## orthorhombic Mg3SeTe2 (Imm2, orthorhombic), +0.75% biaxial strain parallel to (010)
LAK results
volume per atom: 32.0 Å3/atom

## InS (Fm-3m)
MACE-MPA-0 (machine-learned potential) results
compression modulus: 53 GPa

## La2SiGe (Pmn21)
SevenNet-l3i5 (machine-learned potential) results
lowest optical-branch frequency at the BZ center (negative for an imaginary mode): 65.19 cm⁻¹

## hcp Cu (P63/mmc, hexagonal)
DFT-PBE results
volume per atom: 12.0 Å3/atom
measured: Cu (Fm-3m): volume = 11.49 Å³/atom (180 K, diffraction)

## rhombohedral Ru3Rh (R-3m, rhombohedral)
PW91 results
average DOS within approximately ±0.2 eV of the Fermi level: 1.090 states/eV per atom
Fermi-surface average of vF: 5.491 10⁵ m/s

## tetragonal AgPb3 (I4/mmm, tetragonal)
DFT-PBEsol results
average DOS within approximately ±0.2 eV of the Fermi level: 0.420 states/eV per atom
Fermi-surface average of vF: 9.978 10⁵ m/s

## tetragonal ordered Hf0.5Ti0.5N (P4/mmm, tetragonal)
DFT-r2SCAN results
compression modulus: 282 GPa

## tetragonal Mn6Zn2BN (P4/mmm, tetragonal)
DFT-HSE06 results
maximum spin magnetic moment on a single atom: 3.324 μB